First-principles data

* tetragonal Ta5Fe4Co (P4/mmm): PET-OMat-S (machine-learned potential) V/N 14.4 Å³/atom
* tetragonal BaPbTe2 (P4/mmm): r²SCAN V/N 39.7 Å³/atom
* cubic lanthanum hexaboride (Pm-3m): PET-OMat-S (machine-learned potential) V/N 10.2 Å³/atom [observed: volume 10.26 Å³/atom (diffraction)]
* tetragonal Fe3N2 (I4/mmm), ↑↓↑↓ spin stacking of (100) planes: r²SCAN V/N 9.9 Å³/atom
* CoRhAl4 (Cmmm): PBEsol V/N 13.3 Å³/atom
* tetragonal MgScZn (P4/nmm): PET-OMat-S (machine-learned potential) V/N 20.2 Å³/atom
* trigonal ordered Hf0.75Ti0.25Se1.75Te0.25 (P3m1): r²SCAN+rVV10 V/N 25.2 Å³/atom
* orthorhombic In6TaVO8 (Pmm2), (001) plane strained biaxially by +0.8%: HSE06 V/N 20.0 Å³/atom
* hexagonal ScBiIn2O6 (P-6m2): r²SCAN V/N 14.1 Å³/atom
* monoclinic barium dicarbide (C2/c): HSE06 V/N 23.3 Å³/atom
* rhombohedral GeAs2Te4 (R-3m), R-3m-ordered, unlike-pair fraction 40%: rev-vdW-DF2 V/N 27.8 Å³/atom
* TaS2 (R-3m): BEEF-vdW V/N 21.2 Å³/atom [observed: TaS2 (Fmm2): volume 35.06 Å³/atom (diffraction)]